Simulation summary

- wurtzite GaAs (P63mc), -0.75% uniaxial strain along [11-20]: PET-MAD-S 1.6 (machine-learned potential) mean atomic volume 22.7 Å³/atom [experimental value: unstrained GaAs (F-43m): volume = 22.59 Å³/atom (diffraction)]
- face-centered cubic Ni, at 3 GPa: PBE mean atomic volume 10.7 Å³/atom [experimental value: Ni (Fm-3m) at ambient pressure: volume = 10.94 Å³/atom (diffraction)]
- PtPdSi2 (Pmn21): r2SCAN mean atomic volume 14.9 Å³/atom
- LiAgF4 (lithium silver fluoride) (P21/c): PET-MAD-S 1.6+D3(BJ) (machine-learned potential) mean atomic volume 12.7 Å³/atom
- Zr3STe5 (P3m1): PBE+D3(BJ) mean atomic volume 27.3 Å³/atom
- SnZnSi2O6 (C2/c): CHGNet 0.3.0 (machine-learned potential) mean atomic volume 14.2 Å³/atom
- Li7Mn4CoO12 (lithium manganese cobalt oxide) (C2): PBEsol (remark: not the ground state) mean atomic volume 8.3 Å³/atom
- Mn2NiCdSb2 (manganese nickel cadmium antimonide) (R3m): PET-OMat-S (machine-learned potential) mean atomic volume 21.2 Å³/atom
- MoWO5 (molybdenum tungsten oxide) (I4mm), at 10 GPa: CHGNet 0.3.0 (machine-learned potential) (remark: doubtful: it relaxed to a cell whose proportions differ from the given one's by over 8%) mean atomic volume 15.6 Å³/atom
- NbRu2IrO8 (niobium ruthenium iridium oxide) (Cmm2), +2% uniaxial strain along [001]: LDA mean atomic volume 10.6 Å³/atom
- ZnSnN2 (zinc tin nitride) (R3m), +2% biaxial strain in the (0001) plane: r2SCAN+rVV10 mean atomic volume 13.9 Å³/atom
- GeSn2N4 (P21/m): PBE mean atomic volume 15.8 Å³/atom
- CoNiSi4 (cobalt nickel silicide) (P4/mmm), -1% biaxial strain in the (001) plane: MACE-MPA-0 (machine-learned potential) mean atomic volume 13.1 Å³/atom
- ordered In1.5Al0.5O3 (R3): MACE-MPA-0+D3(BJ) (machine-learned potential) mean atomic volume 11.7 Å³/atom
- RbBiO3 (rubidium bismuth oxide) (Pm-3m), -2.4% uniaxial strain along [110]: PBEsol mean atomic volume 15.3 Å³/atom
- W2Mo2SeS7 (Cm): PET-OMat-S+D3(BJ) (machine-learned potential) mean atomic volume 17.8 Å³/atom
- Ta2NbCo9 intermetallic (P4/mmm), at 5 GPa: PBEsol mean atomic volume 11.4 Å³/atom
- TaV2W3 intermetallic (Cmmm), +1.5% uniaxial strain along [100]: PET-OMat-S (machine-learned potential) mean atomic volume 15.7 Å³/atom
- Al2Ga2PSb3 (Amm2), at 1 GPa: PBEsol mean atomic volume 26.2 Å³/atom
- PdCu4Al4Sn intermetallic (Cm), +0.5% biaxial strain in the (001) plane: PBEsol mean atomic volume 14.9 Å³/atom
- Ti2TaNbRu4 intermetallic (P4/mmm), +1% biaxial strain in the (001) plane: PBEsol mean atomic volume 15.0 Å³/atom
- Pb2Zn2Se2TeS (P3m1): PET-MAD-S 1.6 (machine-learned potential) mean atomic volume 30.5 Å³/atom
- ZrCo6Si6 (zirconium cobalt silicide) (P6/mmm): MACE-MPA-0 (machine-learned potential) mean atomic volume 12.1 Å³/atom
- AlGa2P3 (aluminum gallium phosphide) (I-4m2): PBEsol mean atomic volume 20.2 Å³/atom
- MoSiC2 (P3m1), +0.75% biaxial strain in the (0001) plane: PBE mean atomic volume 11.8 Å³/atom
- CsMnI3 (P63/mmc), +1% biaxial strain in the (0001) plane: PBE mean atomic volume 43.0 Å³/atom [experimental value: unstrained CsMnI3 (P63/mmc): volume = 40.42 Å³/atom (diffraction)]
- BaSrOS (R3m): SevenNet-l3i5+D3(BJ) (machine-learned potential) mean atomic volume 23.9 Å³/atom
- Pb2Zn3SeTe4 (Imm2): revPBE+D3 mean atomic volume 33.8 Å³/atom
- ordered MoSe1.75Te0.25 (Pm), +1.5% biaxial strain in the (001) plane: GFN1-xTB (tight binding) (remark: doubtful: it relaxed to a cell whose proportions differ from the given one's by over 8%) mean atomic volume 20.7 Å³/atom
- FeNiSi2 (P21), -1.5% biaxial strain in the (001) plane: PBE mean atomic volume 10.9 Å³/atom
- KIn2CSb (P4mm): PBE mean atomic volume 29.3 Å³/atom
- paraelectric LiNbO3 (R-3c): PBEsol mean atomic volume 10.6 Å³/atom [experimental value: volume = 10.29 Å³/atom (diffraction)]